When a sheet of MgP2SnS6 (-0.8% biaxial strain in its plane) is calculated with HSE06@PBE, the computed smallest direct gap is 3.138 eV. We ran DFT (LDA) on Cd2SeTe [R-3m, rhombohedral] and found that its atomic volume is 24.2 A^3/atom. We ran PBE+U on γ-HMnO2 [P21/c] and found that its atomic volume is 8.7 A^3/atom. In the lab, HMnO2 (P21/c) shows a volume of 8.45 Å³/atom (diffraction). We ran DFT-PBE on MgCuMn4O8 [F-43m, cubic] and found that its largest atomic spin magnetic moment is 2.166 Bohr magnetons. When Sr3P4 [Fdd2, orthorhombic] is calculated with PBE+D3(BJ), the computed smallest direct gap is 1.063 eV. We ran PBE0 on CdAl2SnO6 [P-3m1, trigonal] (ε_biax = -1.5% in the (0001) plane) and found that its computed smallest direct gap is 1.338 eV. We ran PET-OMat-S (machine-learned potential) on TiMoCr2 [Fm-3m] and found that its polycrystalline longitudinal sound velocity is 6.020 km s⁻¹, its isotropic aggregate VS is 2.678 km s⁻¹ and its θD from the mean sound velocity is 376.3 K. We ran DFT-PBE on TaVO5 [I4mm, tetragonal] and found that its density is 4.269 g cm⁻³, its mean NN distance is 1.812 Å, its lattice constant a is 5.134 Å, its length of lattice vector c is 9.206 Å and its avg. NN distance at the V site (5 neighbors) is 1.805 Å.